{"formula": "tetragonal TaVO4", "sg": "I4_1md, tetragonal", "xc": "GGA-PBEsol", "volume per atom [A^3/atom]": 10.9}
{"formula": "hexagonal RuCo3", "sg": "P-6m2, hexagonal", "case": "20 GPa", "xc": "GGA-PBEsol", "volume per atom [A^3/atom]": 10.5}
{"formula": "monoclinic Al3Ta3N8", "sg": "Pm, monoclinic", "case": "-0.75% biaxial strain parallel to (001)", "xc": "MACE-MPA-0 (machine-learned potential)", "volume per atom [A^3/atom]": 13.2}
{"formula": "tetragonal PbSn", "sg": "P4/mmm, tetragonal", "xc": "r²SCAN", "volume per atom [A^3/atom]": 31.0}
{"formula": "tetragonal ZrGeTe", "sg": "P4/nmm, tetragonal", "case": "+1.2% uniaxial deformation along [001]", "xc": "r²SCAN+rVV10", "volume per atom [A^3/atom]": 21.7, "expt.": "unstrained ZrGeTe (P4/nmm): volume = 21.42 Å³/atom (diffraction)"}
{"formula": "willemite-II Si3N4", "sg": "I-43d", "case": "at 1.5 GPa", "xc": "GFN1-xTB (tight binding)", "volume per atom [A^3/atom]": 10.4, "expt.": "Si3N4 (P63/m) at ambient pressure: volume = 10.40 Å³/atom (295 K, diffraction)"}
{"formula": "cubic NiAg3", "sg": "Pm-3m, cubic", "xc": "GGA-PBEsol", "volume per atom [A^3/atom]": 15.1}
{"formula": "orthorhombic Ta3NbWMo3", "sg": "Cmm2, orthorhombic", "xc": "AM05", "volume per atom [A^3/atom]": 16.3}
{"formula": "monoclinic Cu2Mn2AsSb", "sg": "P2_1/m, monoclinic", "case": "-1.5% uniaxial deformation along [100]", "xc": "GGA-PBE", "volume per atom [A^3/atom]": 16.0}
{"formula": "wurtzite SiGe", "sg": "P63mc", "case": "+3.6% biaxial strain in the (0001) plane", "xc": "r²SCAN", "volume per atom [A^3/atom]": 22.7}
{"formula": "PdCoGe4", "sg": "R-3m", "case": "at 10 GPa", "xc": "r²SCAN", "volume per atom [A^3/atom]": 15.2}
{"formula": "orthorhombic TiGeSi", "sg": "F222, orthorhombic", "case": "+1.5% uniaxial deformation along [100]", "xc": "GGA-PBEsol", "volume per atom [A^3/atom]": 14.8}